Heusler AlCo2Zr (on the lattice of ZrCo2Ga) was studied in DFT (PBEsol), where its bulk modulus equals 184 GPa.

Within SOGGA, Al5RhTa (P4/mmm) (on the lattice of ZrRhAl5) is found to have a bulk modulus of 115 GPa.

In6NP4As (P3m1) was studied in DFT (r2SCAN), where its bulk modulus equals 71 GPa.

Within DFT (PBEsol), TaNb2Mo3 (I4/mmm) (I4/mmm order with 67% unlike pairs) is found to have a bulk modulus of 237 GPa.

Within PET-OMat-S (machine-learned potential), CuRhMg2O6 (R3) is found to have a bulk modulus of 146 GPa.

Within DFT (PBEsol), HfZrCo4 (F-43m) is found to have a bulk modulus of 214 GPa.

In the lab, unstrained CaB6 (Pm-3m) shows a bulk modulus of 170 GPa (powder, synchrotron XRD in a diamond anvil cell at room temperature). CaB6 (Pm-3m) (on the lattice of BaB6) was studied in DFT (r2SCAN), where its bulk modulus equals 109 GPa.

Within PET-OMAD-S+D3(BJ) (machine-learned potential), ZrSeS4 (P2/m) is found to have a bulk modulus of 46 GPa.

Within DFT (r2SCAN), ZnPt2Si2 (C2/m) is found to have a bulk modulus of 160 GPa.

Within SevenNet-l3i5 (machine-learned potential), AlYBaO4 (I4mm) is found to have a bulk modulus of 112 GPa.

Zn3HgSe4 (I-42m) was studied in DFT (r2SCAN), where its bulk modulus equals 62 GPa.

Within DFT (PBEsol), NiCo2Mo (P4/mmm) is found to have a bulk modulus of 280 GPa.